Calculated properties

Ga2NAs in P3m1 by r2SCAN meta-GGA => V/N 16.7 Å³/atom
wurtzite beryllium oxide in P6<sub>3</sub>mc by revPBE+D3(BJ) (remark: doubtful) => lowest q = 0 optical phonon frequency ν<sub>opt</sub> (minus sign if imaginary) 407.9 cm-1
trigonal TiHf<sub>3</sub>S<sub>8</sub> in P-3m1 by rVV10 (remark: without LO-TO splitting) => maximum zone-center phonon frequency (no LO-TO splitting) 328 cm-1
NaLaHf2O6 in P4/mmm by GGA-PBEsol => calculated band gap 3.52 eV
MgZnO2 in R-3m, +1.5% uniaxial strain along [11-20] by PBEsol+D3 => calculated minimum vertical band gap 2.352 eV [measured: MgZnO2 (alloy, P63mc): band gap = 4.5 eV (film)]
monoclinic BiSn<sub>2</sub>Sb<sub>3</sub>Te<sub>8</sub> in Cm, ε<sub>biax</sub> = -1.5% in the (100) plane by rev-vdW-DF2 => calculated minimum vertical band gap 0.188 eV
tetragonal Pd<sub>4</sub>Se in P-42<sub>1</sub>c by r2SCAN meta-GGA => cell parameter a 5.278 angstrom, c 5.696 angstrom, theoretical density 10.56 g/cm^3, average distance from each atom to its closest neighbor 2.472 angstrom, shortest center-to-vertex distance in the Pd coordination polyhedron 2.472 angstrom, maximum distance from Pd to its first-shell neighbors 3.142 angstrom [measured: a = 5.232, c = 5.647 Å (tetragonal), density = 10.74 g/cm³ (pycnometry)]
rhombohedral KO<sub>3</sub>Br in R3m, uniaxially strained by +0.8% along [1-100] by GGA-PBE => V/N 18.6 Å³/atom [measured: unstrained KO3Br (R3m): volume = 16.95 Å³/atom (diffraction)]
tetragonal Rh<sub>6</sub>NbTa in P4/mmm by GGA-PBEsol (remark: doubtful) => near-Fermi-level density of states (DOS, window half-width ≈ 0.2 eV) 0.540 states/eV per atom
cubic AlAg<sub>2</sub>Li in Fm-3m by PET-MAD-S 1.6 (machine-learned potential) (remark: without LO-TO splitting) => maximum zone-center phonon frequency (no LO-TO splitting) 365 cm-1
trigonal AlBNAs in P3m1 by SevenNet-0 (machine-learned potential) => formation energy per atom -0.54 eV/atom
orthorhombic Na<sub>3</sub>PS<sub>2</sub>Se<sub>2</sub> in Fmm2 by GGA-PBEsol => V/N 22.3 Å³/atom
theta-alumina, at a pressure of 5 GPa by GGA-PBEsol => hole effective mass (harmonic mean over directions) 3.735 m_e
hexagonal MoSSe in P-6m2, +6.75% shear, axes [11-20] and [1-100] by SevenNet-0+D3(BJ) (machine-learned potential) (remark: without LO-TO splitting) => maximum zone-center phonon frequency (no LO-TO splitting) 431 cm-1 [measured: MoSSe (Janus 2H-type monolayer, P3m1): highest zone-centre phonon = 441 cm⁻¹ (monolayer, 298 K, Raman)]
6H-SiC in P63mc, started as P63mc (form 2) by GGA-PBE => formation energy per atom -0.24 eV/atom [measured: formation enthalpy = -65.2 kJ/mol (6H, 298 K)]
monoclinic Ga<sub>4</sub>ScYN<sub>6</sub> in Cm, +2.4% biaxial strain parallel to (001), zero out-of-plane strain by GGA-PBE => hole effective mass (harmonic mean over directions) 2.228 m_e, energy difference ΔE with respect to the unstrained lattice 15.35 meV per atom, average of the two in-plane principal stresses (tension taken as positive) 7.931 GPa